Computed values

1. RuPt3Ni2 (P3m1): DFT (PBEsol) (remark: without LO-TO splitting) top optical phonon 273 cm⁻¹
2. copper indium ditelluride (I-42d), -3% [100] uniaxial strain: DFT (PBEsol) lowest optical phonon at the zone centre (negative if imaginary) 47.31 cm⁻¹
3. K2MgH3F (Immm), at a pressure of 4.5 GPa: DFT (PBEsol) static permittivity 6
4. CsKPdCl4 (Pmmm), +3% biaxial (001) strain at constant perpendicular cell length: DFT (PBEsol) (remark: without LO-TO splitting) top optical phonon 329 cm⁻¹
5. LuAgO (P4/nmm): MS2 density of states within about 0.2 eV of the Fermi level 0.174 states/eV per atom
6. RbCsMgCl4 (I4mm): optB88-vdW volume 31 Å³ per atom
7. InAl6P7 (Imm2): DFT (PBEsol) energy of formation -0.5 eV per atom
8. La2AuAg3 (Pmm2), at a pressure of 2 GPa: r2SCAN meta-GGA longest distance from La to its first shell of neighbours 3.621 Å, change in volume -3.199 %
9. barium sulphate (Cmcm): r2SCAN+D4 (remark: doubtful: it includes the strain energy of another functional's geometry) energy of formation -2.5 eV per atom [expt.: BaSO4 (Pnma): formation enthalpy -1473.2 kJ/mol (298 K)]
10. Cs3SO4H (P-43m): HSE06 hybrid DFT energy of formation -1.5 eV per atom
11. Cu3AgIn (Cm): r2SCAN meta-GGA volume 15 Å³ per atom
12. rhombohedral BiAlO3 (R3c), +6.75% shear strain between [1-100] and [11-20]: DD-RSH-CAM calculated smallest direct gap 4.336 eV
13. SnPb4Se4Te (R3m): rVV10 (remark: doubtful) mean electron mass 0.12 electron masses
14. TaTi3C2N2 (I4/mmm): vdW-DF density of states within about 0.2 eV of the Fermi level 0.383 states/eV per atom
15. CaHfN2 (I41/amd): HSE06 hybrid DFT calculated smallest direct gap 1.077 eV, hole mass (harmonic mean over directions) 0.408 m_e
16. Sc4Zr2ZnGaC2 (I4/mmm): r2SCAN+SOC density of states within about 0.4 eV of the Fermi level 0.344 states/eV per atom
17. Sr2Cd4AlInSi2 (C2), at a pressure of 1.5 GPa: r2SCAN meta-GGA longest distance from In to its first shell of neighbours 3.148 Å, change in volume -2.642 %
18. CaWO4 (I41/a), +2.25% shear strain between [110] and [001]: HSE06 hybrid DFT lowest optical phonon at the zone centre (negative if imaginary) 84.33 cm⁻¹
19. FrBiF6 (R-3): r2SCAN meta-GGA (remark: doubtful) hole mass (harmonic mean over directions) 3.799 m_e
20. Ir3Ga (P4/mmm): vdW-DF-cx lowest optical phonon at the zone centre (negative if imaginary) 87.81 cm⁻¹
21. SrCaCuGa (Amm2): DFT (PBEsol) energy of formation -0.2 eV per atom
22. AgInAu2 (Pmm2): DFT (PBEsol) energy of formation -0.1 eV per atom
23. V2Ru5Ir (Amm2): HSE06 hybrid DFT density of states within about 0.2 eV of the Fermi level 0.863 states/eV per atom
24. CaAs2 (C2/m): HSE06 hybrid DFT calculated band gap 0.0 eV
25. 2H-tungsten(IV) sulfide, -1% (0001) biaxial strain: PET-OMAD-S+D3(BJ) (machine-learned potential) volume 16 Å³ per atom [expt.: unstrained WS2 (P63/mmc): volume 17.68 Å³/atom (diffraction)]
26. Zr2MoAu (P4/mmm): r2SCAN meta-GGA density 10.28 g/cm³, mean distance to the nearest neighbour 2.897 Å, lattice constant a 3.415 Å, lattice constant c 6.583 Å, mean distance from the Zr site to its 14 nearest neighbours 3.116 Å
27. CaAu2F8 (C2/m): BEEF-vdW (remark: doubtful) mean electron mass 2.01 electron masses
28. ScHfIrAg (F-43m): DFT-LDA density of states within about 0.2 eV of the Fermi level 0.751 states/eV per atom, mean Fermi velocity 3.970 10⁵ m/s
29. PbGeS2Se2 (C2/m): rVV10 calculated band gap 0.0 eV
30. LaIrZn (P-6m2), +2.4% uniaxial strain along [1-100]: HSE06 hybrid DFT density of states within about 0.2 eV of the Fermi level 0.414 states/eV per atom, mean Fermi velocity 4.903 10⁵ m/s, energy relative to the unstrained cell -1.760 meV/atom, uniaxial stress, positive in tension -1.249 GPa
31. TaRuCu (I4mm): optB88-vdW volume 15 Å³ per atom
32. K3AlGa2O6 (C2/m): DFT (PBEsol) bulk modulus 122 GPa